With r2SCAN+rVV10, we obtain for FeI3 (R-3, rhombohedral) a net magnetization of 1.25 μ_B/atom.
Calculations on MgHg2Zn3Te6 (Pmm2, orthorhombic) with PET-OMat-S (machine-learned potential) yield a lowest zone-centre optic mode frequency (negative when imaginary) of 22.46 cm-1.
Calculations on CS14 (R-3m, rhombohedral) with r2SCAN+rVV10 yield a calculated smallest direct gap of 2.931 eV.
With SG4, we obtain for Sr2Ni2SnSi3 (Cm, monoclinic) (uniaxial strain ε = -1.5% along [100]) a density of states within about 0.4 eV of the Fermi energy of 0.452 states/eV per atom.
With LDA, we obtain for Rh2ZnCoBi8 (I4/mmm, tetragonal) a density of states within about 0.4 eV of the Fermi energy of 0.549 states/eV per atom.
Calculations on chalcopyrite CuGaS2 ((110) in-plane biaxial strain of -3.6%) with HSE06 yield a calculated smallest direct gap of 2.374 eV. Measurements on unstrained CuGaS2 (chalcopyrite, I-42d) find a band gap of 2.43 eV.
Calculations on NaBiCl6 (R-3m, rhombohedral) with PET-OMat-S (machine-learned potential) (remark: without LO-TO splitting) yield a top zone-centre optical mode of 274 cm-1.
Calculations on NaMgAsI6 (P312) with HSE06 yield a calculated Eg of 3.01 eV.